Simulation summary

When tetragonal Ru-Cu-Al compound RuCuAl4 in P4/mmm (+2.25% biaxial strain parallel to (001), zero out-of-plane strain) is calculated with MACE-MPA-0 (machine-learned potential), the E_strained − E_unstrained is 10.02 meV/atom and the avg. in-plane stress (+ = tension) is 4.101 GPa.
We ran HSE06 on tetragonal Zr-Ni-Pd-Ga compound Zr8NiPdGa2 in P422 and found that its calculated band-gap energy is 0.00 eV.
When tetragonal copper sulfide Cu4S3 in I41/amd is calculated with r2SCAN, the formation energy is -0.14 eV/atom.
When a sheet of Ge2S3Te (biaxially strained in plane by +1.6%) is calculated with PBEsol (remark: doubtful), the WF is 5.37 eV.
We ran N12 on hexagonal Rb-Pb-Bi compound RbPbBi in P63mc (+3% biaxial strain parallel to (11-20), zero out-of-plane strain) and found that its E_strained − E_unstrained is 7.585 meV/atom and its avg. in-plane stress (+ = tension) is 0.908 GPa.
When C10H4O2S4 in P-1 is calculated with r²SCAN+D3(BJ), the cell volume per atom is 12.7 Å3/atom. Experimentally, it has a volume of 12.97 Å³/atom (173 K, diffraction).
We ran r2SCAN on RbNaIrF6 in P312 and found that its C44 is 13.53 GPa, its max. atomic spin moment ms is 0.610 μB, its ν (Hill average) is 0.360, its polycrystalline longitudinal sound velocity is 2.887 km s⁻¹, its aggregate shear-wave velocity VS is 1.351 km s⁻¹ and its Debye characteristic temperature from elastic data is 171.4 K.
When orthorhombic Hf-Zr-In compound HfZr6In in Amm2 (uniaxial strain ε = +0.8% along [001]) is calculated with HSE06, the calculated band-gap energy is 0.00 eV.
We ran PBEsol on orthorhombic calcium lanthanum gold selenide Ca2LaAuSe4 in Cmmm (remark: doubtful) and found that its hole effective mass mh* harmonically averaged over directions is 0.416 m₀.
When PoBiBr in P3m1 (+1% uniaxial strain along [11-20]) is calculated with rev-vdW-DF2, the median optical excitation energy is 2.796 eV.
We ran PET-OMat-S (machine-learned potential) on tetragonal Ta-Zr-Fe compound Ta4ZrFe5 in P4/mmm (pressurized to 6 GPa) and found that its Voigt–Reuss–Hill shear modulus is 64.89 GPa, its isotropic Young's modulus in the Voigt–Reuss–Hill (VRH) scheme is 177.0 GPa, its C11 is 310.6 GPa, its C12 is 165.1 GPa, its C13 is 170.7 GPa and its C33 is 311.4 GPa.
We ran SevenNet-0 (machine-learned potential) on Fe6GaGe in P4/mmm and found that its Voigt–Reuss–Hill shear modulus is 57.03 GPa, its isotropic Young's modulus in the Voigt–Reuss–Hill (VRH) scheme is 154.6 GPa, its C11 is 222.8 GPa, its C12 is 155.6 GPa, its C13 is 156.6 GPa and its C33 is 218.0 GPa.
When tetragonal K2VFCl4 in P4/mmm is calculated with PBEsol, the cell volume per atom is 24.9 Å3/atom.
We ran PET-OMat-S (machine-learned potential) on Cs2NiIClBr2 in Pm and found that its lowest optical-branch frequency at the BZ center (negative for an imaginary mode) is 40.04 cm^-1.
We ran HSE06+D3(BJ) on trigonal W2MoS2Se2Te2 in P3m1 and found that its calculated band-gap energy is 0.17 eV.
We ran r2SCAN on tetragonal molybdenum tungsten selenide MoWSe6 in P4mm (remark: doubtful) and found that its DOS within ~0.2 eV of EF is 0.277 states/eV per atom.
When triclinic C10H14MgN4O8 in P-1 is calculated with r²SCAN+rVV10, the cell volume per atom is 9.0 Å3/atom. As measured, it has a volume of 9.69 Å³/atom (293 K, diffraction).
We ran r2SCAN on tetragonal UAsS in P4/nmm (remark: doubtful) and found that its bulk modulus K is 88 GPa. As measured, it has a bulk modulus of 105 GPa.
When 3R-Ta2CS2 in R-3m (+3% biaxial strain in the (0001) plane, other dimensions held) is calculated with r²SCAN+D3(BJ), the nearest-neighbor distance averaged over all atoms is 2.359 Å, the d_min(C–first shell) is 2.266 Å and the maximum distance from C to its first-shell neighbors is 2.266 Å.
When hexagonal titanium iridium silicide TiIrSi in P-62m is calculated with HSE06 (remark: doubtful: it includes the strain energy of another functional's geometry), the formation energy is -1.13 eV/atom.
When monoclinic Gd2O3 in C2/m is calculated with PBEsol, the cell volume per atom is 14.2 Å3/atom. In experiments on Gd2O3 (Ia-3), the volume is 15.80 Å³/atom (293 K, diffraction).
We ran PBEsol on orthorhombic scandium chromium boride ScCrB4 in Cmmm and found that its formation energy is -0.74 eV/atom.
We ran PBE0-1/3 on monoclinic lanthanum yttrium oxide La7YO12 in Pm (pressurized to 3 GPa) and found that its calculated direct band gap is 5.480 eV and its median optical excitation energy is 11.49 eV.
When triclinic C8H8OSe2 in P-1 (pressurized to 0.5 GPa) is calculated with DD-r²SCANH, the calculated direct band gap is 3.650 eV.
We ran HSE12s on orthorhombic Sc-Li-Al-Sn compound ScLiAlSn in Pmmm (lattice fixed to that of ScAgAlSn) and found that its aggregate shear-wave velocity VS is 3.426 km s⁻¹ and its Debye characteristic temperature from elastic data is 416.2 K.
When triclinic Mn-Pd-Ag compound MnPd4Ag in P-1 (lattice fixed to that of MnPd4Cu) is calculated with HSE12s, the calculated band-gap energy is 0.00 eV.
We ran r2SCAN on orthorhombic Sr2CuCrO3S in Pmmn (two-up, two-down spin sequence) and found that its max. atomic spin moment ms is 2.618 μB and its energy relative to the ferromagnetically initialized state is -4.874 meV per Cr atom.
When orthorhombic Ti2ZrPd4Ge2Si2 in Immm is calculated with HSE06, the DOS within ~0.4 eV of EF is 0.325 states/eV per atom.
We ran rVV10 on C4Br2F6Te in C2/c and found that its cell volume per atom is 18.1 Å3/atom.
When tetragonal GaAl4P2As3 in I-4m2 is calculated with PBEsol, the hole effective mass mh* harmonically averaged over directions is 0.249 m₀, the Voigt–Reuss–Hill shear modulus is 42.80 GPa, the isotropic Young's modulus in the Voigt–Reuss–Hill (VRH) scheme is 108.4 GPa, the C11 is 143.1 GPa and the C12 is 31.04 GPa.
We ran MGGAC on Mn2ZnAu3 in Cmmm and found that its magnetic moment is 0.00 μ_B/atom.
We ran LDA on hexagonal manganese telluride MnTe in P63/mmc (-1% isotropic strain within the (0001) plane) and found that its DOS within ~0.2 eV of EF is 0.572 states/eV per atom, its mean carrier speed at the Fermi energy is 2.614 10⁵ m/s, its max. atomic spin moment ms is 3.454 μB, its E_strained − E_unstrained is 1.170 meV/atom and its avg. in-plane stress (+ = tension) is -0.902 GPa. Experimentally, unstrained MnTe (P63/mmc) has an ordered moment of 4.35 μB (single crystal, for Mn, single-crystal neutron diffraction at 90 K).